{"formula": "gray tin (Sn)", "case": "ε_biax = +0.5% in the (110) plane", "xc": "PBEsol", "remark": "without LO-TO splitting", "highest phonon wavenumber at q = 0 (without LO–TO splitting) [cm-1]": 182, "experiment": "Sn (alpha-Sn, diamond structure, Fd-3m): highest zone-centre phonon 197 cm⁻¹ (film, Raman spectroscopy)"}
{"formula": "B20 MnSi", "case": "ε_biax = +2.25% in the (001) plane", "xc": "r2SCAN", "remark": "without LO-TO splitting", "highest phonon wavenumber at q = 0 (without LO–TO splitting) [cm-1]": 426, "experiment": "unstrained MnSi (P213): highest zone-centre phonon 447 cm⁻¹ (single crystal, 288 K, Raman scattering)"}
{"formula": "rhombohedral LiLuTe₂", "sg": "R-3m", "xc": "PBEsol", "remark": "without LO-TO splitting", "highest phonon wavenumber at q = 0 (without LO–TO splitting) [cm-1]": 220}
{"formula": "tetragonal FeNiAl₂", "sg": "P4/mmm", "case": "keeping the FePdAl₂ lattice", "xc": "r2SCAN", "remark": "without LO-TO splitting", "highest phonon wavenumber at q = 0 (without LO–TO splitting) [cm-1]": 337}
{"formula": "LaPtP", "sg": "I41md", "xc": "PET-MAD-S 1.6 (machine-learned potential)", "remark": "without LO-TO splitting", "highest phonon wavenumber at q = 0 (without LO–TO splitting) [cm-1]": 294}
{"formula": "rhombohedral Ti₃Mo₃PtAl", "sg": "R3", "xc": "PBEsol", "remark": "without LO-TO splitting", "highest phonon wavenumber at q = 0 (without LO–TO splitting) [cm-1]": 335}
{"formula": "BiRhBr6", "sg": "C2", "xc": "LDA", "remark": "without LO-TO splitting", "highest phonon wavenumber at q = 0 (without LO–TO splitting) [cm-1]": 265}
{"formula": "CuNiO2", "sg": "C2/m", "case": "+1% biaxial strain in the (001) plane, other dimensions held", "xc": "PBEsol", "remark": "without LO-TO splitting", "highest phonon wavenumber at q = 0 (without LO–TO splitting) [cm-1]": 428}
{"formula": "monoclinic LaO₂", "sg": "C2/m", "xc": "HSE06", "remark": "without LO-TO splitting", "highest phonon wavenumber at q = 0 (without LO–TO splitting) [cm-1]": 944}
{"formula": "hexagonal BaCuSn", "sg": "P-6m2", "xc": "HSE06", "remark": "without LO-TO splitting", "highest phonon wavenumber at q = 0 (without LO–TO splitting) [cm-1]": 177}
{"formula": "SiSTe", "sg": "R-3m", "case": "-0.75% biaxial strain in the (0001) plane", "xc": "r2SCAN+D3(BJ)", "remark": "without LO-TO splitting", "highest phonon wavenumber at q = 0 (without LO–TO splitting) [cm-1]": 441}
{"formula": "Mg4ZnO5", "sg": "Immm", "xc": "rigid-ion Morse (force field)", "remark": "without LO-TO splitting", "highest phonon wavenumber at q = 0 (without LO–TO splitting) [cm-1]": 676}
{"formula": "Si", "sg": "Ia-3", "case": "+2.4% uniaxial strain along [111]", "xc": "r2SCAN", "remark": "without LO-TO splitting", "highest phonon wavenumber at q = 0 (without LO–TO splitting) [cm-1]": 448, "experiment": "unstrained Si (diamond, Fd-3m): highest zone-centre phonon 520.2 cm⁻¹ (single crystal, 298 K, Raman scattering)"}
{"formula": "tetragonal Li₃TaO₄", "sg": "I-42m", "xc": "PET-OMat-S (machine-learned potential)", "remark": "without LO-TO splitting", "highest phonon wavenumber at q = 0 (without LO–TO splitting) [cm-1]": 813}
{"formula": "AuLi4", "sg": "I4/mmm", "case": "on the lattice of AuMg4", "xc": "PBEsol", "remark": "without LO-TO splitting", "highest phonon wavenumber at q = 0 (without LO–TO splitting) [cm-1]": 363}
{"formula": "HP-LaPdSn", "case": "+1.5% [11-20] uniaxial strain", "xc": "CHGNet 0.3.0 (machine-learned potential)", "remark": "without LO-TO splitting", "highest phonon wavenumber at q = 0 (without LO–TO splitting) [cm-1]": 101}